First-principles data

At the PBEsol level, ordered Mg₀.₂₅Zn₀.₇₅F₂ in Immm shows a mean electronic relative permittivity of 2.449 and a long-wavelength refractive index (mean over directions) of 1.565.
At the PBE+D3(BJ) level, WS₂ in Cm (remark: doubtful) shows a mean electronic relative permittivity of 11.79 and a long-wavelength refractive index (mean over directions) of 3.434. Measurements on WS2 (3R, R3m) find an electronic permittivity of 6.8 (along c, 77 K, derived from reflectance at 0.83 um, liquid-nitrogen temperature). Measurements on WS2 (layered, uniaxial, P63/mmc) find a refractive index of 2.44 (at 1550 nm, along c, spectroscopic ellipsometry).
According to LDA, ScBi₂AlO₆ in R3 has a mean electronic relative permittivity of 6.314, a long-wavelength refractive index (mean over directions) of 2.513 and a birefringence (extraordinary less ordinary index) of -0.067.
At the PBEsol level, Ge₃N₄ in I4̄3d shows a mean electronic relative permittivity of 5.753, a long-wavelength refractive index (mean over directions) of 2.398 and a birefringence (extraordinary less ordinary index) of 0.000. When Ge3N4 (Fd-3m) is measured, the refractive index is 2.4 (Brillouin scattering combined with laser ultrasonics).
At the PBEsol level, ordered Rb₀.₂₅Na₀.₇₅LiO in Pm shows a mean electronic relative permittivity of 3.169 and a long-wavelength refractive index (mean over directions) of 1.780.
According to r2SCAN, Y3LuO6 in Cm has a mean electronic relative permittivity of 4.139 and a long-wavelength refractive index (mean over directions) of 2.034.
At the PBE level, ordered SrTe₀.₅S₀.₅ in P4/mmm shows a mean electronic relative permittivity of 5.492 and a long-wavelength refractive index (mean over directions) of 2.344.
At the PBEsol level, ordered Zn₂Sn₀.₅Si₀.₅O₄ in F4̄3m shows a mean electronic relative permittivity of 4.628, a long-wavelength refractive index (mean over directions) of 2.151 and a birefringence (extraordinary less ordinary index) of 0.000.
According to PBEsol, BaSrTi2O6 in Fm-3m has a mean electronic relative permittivity of 6.572, a long-wavelength refractive index (mean over directions) of 2.564 and a birefringence (extraordinary less ordinary index) of 0.000. When Ba0.5Sr0.5TiO3 (alloy, Pm-3m) is measured, the electronic permittivity is 5.72 (298 K, square of refractive index, film deposited at 40% OMR, refractive index squared) and the refractive index is 2.45 (film, at 470 nm, 298 K).
At the PBEsol level, LaY₂AlO₆ in R3 shows a mean electronic relative permittivity of 4.316 and a long-wavelength refractive index (mean over directions) of 2.078.
At the r2SCAN level, Ca₄F₆BrCl in Pm shows a mean electronic relative permittivity of 2.469.
According to PBEsol, CaCd₂C₃N₆ in C2/m has a mean electronic relative permittivity of 4.181 and a long-wavelength refractive index (mean over directions) of 2.045.
According to PBEsol, YGa3O6 in R3 has a mean electronic relative permittivity of 4.473, a long-wavelength refractive index (mean over directions) of 2.115 and a birefringence (extraordinary less ordinary index) of -0.053.
According to PBEsol, ordered CsMg₀.₅Zn₀.₅F₃ in Fm3̄m has a mean electronic relative permittivity of 2.640, a long-wavelength refractive index (mean over directions) of 1.625 and a birefringence (extraordinary less ordinary index) of 0.000.
According to PBEsol, HfZrO4 in I41/a has a mean electronic relative permittivity of 5.366, a long-wavelength refractive index (mean over directions) of 2.316 and a birefringence (extraordinary less ordinary index) of -0.115.
According to PBE, AlGa₂P₃ in Cmc2₁ has a mean electronic relative permittivity of 9.563 and a long-wavelength refractive index (mean over directions) of 3.092.